According to WC, rock-salt InN in #225 (remark: doubtful) has a near-Fermi-level density of states (DOS, window half-width ≈ 0.2 eV) of 0.010 states/eV per atom.
At the PBEsol level, hexagonal CoCu in #187 shows a cell volume per atom of 10.9 Å³ per atom.
At the WC level, In2NP in R3m shows a cell volume per atom of 20.6 Å³ per atom.
According to LDA, trigonal Ga4TeSeS2 in #156 (+1.6% (0001) biaxial strain, out-of-plane dimension fixed) has a computed minimum direct energy gap of 0.209 eV.
According to SevenNet-0 (machine-learned potential), cubic AgSn3 in #221 ([001]–[110] shear strain: +1.5%) has a strain energy Es of 0.014 meV atom⁻¹ and a shear stress τ of 0.011 GPa.
At the PBEsol level, cubic HfCo2 in #227 shows an a-axis lattice constant of 6.788 angstrom, a ρ_calc of 12.59 g/cm^3, a mean NN distance of 2.538 angstrom, a shortest Co nearest-neighbour distance of 2.400 angstrom and a longest Co–X distance (X = first-shell neighbor) of 2.400 angstrom. Experimentally, HfCo2 (Fd-3m) has a = 6.898 Å (diffraction).
According to PBEsol, orthorhombic Hf3NbO8 in #38 has a cell volume per atom of 10.7 Å³ per atom.
According to PBE, orthorhombic Al2SbAs in #31 has an average electron effective mass of 0.41 mₑ.
According to vdW-DF-cx, orthorhombic B8N7As in #42 (remark: doubtful: it includes the strain energy of another functional's geometry) has an enthalpy of formation of -0.93 eV/atom.
According to r2SCAN+SOC, kappa-Al2O3 has a computed energy band gap of 5.99 eV. Experiment gives Al2O3 (phase not stated) a band gap of 8.8 eV (approximate).
At the r²SCAN level, WC-type MoC shows a cell volume per atom of 10.3 Å³ per atom.
According to PBEsol, tetragonal BaSrHf2O6 in #123 (biaxial ε∥ = -1.5%, (001) plane) has an average of the two in-plane principal stresses (tension taken as positive) of -6.538 GPa.
According to PBE, tetragonal RuNi in #123 (remark: without LO-TO splitting) has a highest Γ-point phonon frequency of 236 cm^-1.
At the PBE level, MgHgW2O8 in P2 shows a cell volume per atom of 12.5 Å³ per atom.
At the rSCAN level, monoclinic Hf2Pt2S7Se in #8 shows an average electron effective mass of 0.44 mₑ.
According to HSEsol, InGaSSe in P-6m2 has a computed minimum direct energy gap of 1.105 eV.